{"compound": "NaBe4P3", "space_group": "R-3m", "system": "on the lattice of NaBe4As3", "method": "DFT-r2SCAN", "calculated band gap [eV]": 1.2}
{"compound": "Cu2GaInSeTe3", "space_group": "P1", "system": "at a pressure of 6 GPa", "method": "M08-SO", "calculated band gap [eV]": 3.1}
{"compound": "Rb3SbTe3", "space_group": "R3m", "method": "MGGAC", "calculated band gap [eV]": 1.7}
{"compound": "LaO6PtSb", "space_group": "P312", "method": "QSGW", "calculated band gap [eV]": 5.3}
{"compound": "Br2CdI2Pb", "space_group": "C2/m", "system": "under +3.38% shear between [010] and [001]", "method": "evGW0@r2SCAN", "calculated band gap [eV]": 4.2}
{"compound": "AuPS2", "space_group": "Cm", "method": "rVV10", "calculated band gap [eV]": 0.3}
{"compound": "MgSn2Y", "space_group": "P4/mmm", "system": "under +1.5% shear between [001] and [110]", "method": "HISS", "calculated band gap [eV]": 0.0}
{"compound": "CaCl2 (calcium dichloride)", "space_group": "Fm-3m", "method": "CAM-B3LYP", "calculated band gap [eV]": 9.3, "experiment": "CaCl2 (Pnnm): band gap 10.5 eV (single crystal, XPS and quantum yield)"}
{"compound": "Cd3SnTe4", "space_group": "I-42m", "method": "DFT-r2SCAN", "calculated band gap [eV]": 0.9}
{"compound": "rock-salt BaTe", "space_group": "Fm-3m", "system": "+1.5% biaxial strain in the (001) plane, other dimensions held", "method": "RS-DDH", "calculated band gap [eV]": 2.6}
{"compound": "AsGaIn4P4", "space_group": "I-4m2", "system": "at a pressure of 2 GPa", "method": "DFT-HSE06", "calculated band gap [eV]": 1.4}
{"compound": "AlGaNb2Zr2", "space_group": "Cmcm", "method": "HSE12s", "calculated band gap [eV]": 0.0}
{"compound": "AlIrNb6", "space_group": "Pm-3", "method": "AM05", "calculated band gap [eV]": 0.0}
{"compound": "As2Mg", "space_group": "I4122", "method": "DFT-HSE06", "calculated band gap [eV]": 1.5}
{"compound": "Ti4IrAg", "space_group": "P4/mmm", "method": "DFT-HSE06", "calculated band gap [eV]": 0.0}
{"compound": "wurtzite zinc telluride", "space_group": "P63mc", "method": "DFT-HSE06", "calculated band gap [eV]": 2.3, "experiment": "ZnTe (P63mc): band gap 2.3 eV (nanostructure, micro-photoluminescence of single nanowires at room temperature)"}
{"compound": "S5SeSr6", "space_group": "C2/m", "method": "HISS+SOC", "calculated band gap [eV]": 3.7}
{"compound": "Ni4PdPt", "space_group": "F-43m", "method": "DFT-r2SCAN", "calculated band gap [eV]": 0.0}
{"compound": "MgZn2S3", "space_group": "I-4m2", "method": "DFT-HSE06", "calculated band gap [eV]": 3.7}
{"compound": "half-Heusler TiPtGe", "space_group": "F-43m", "system": "+3% biaxial strain in the (110) plane, other dimensions held", "method": "DFT-HSE06", "calculated band gap [eV]": 1.4}
{"compound": "AsIn4PSb2", "space_group": "P-4m2", "method": "DFT-PBEsol", "calculated band gap [eV]": 0.0}
{"compound": "Cs2S3TeY2", "space_group": "P3m1", "system": "biaxially strained by -3% in the (0001) plane", "method": "DD-RSH-CAM", "calculated band gap [eV]": 1.7}
{"compound": "Al3Ga3InP4Sb3", "space_group": "Cm", "system": "biaxially strained by -3% in the (001) plane", "method": "DFT-HSE06", "calculated band gap [eV]": 0.8}
{"compound": "AgPt", "space_group": "P4/nmm", "method": "HSE12", "calculated band gap [eV]": 0.0}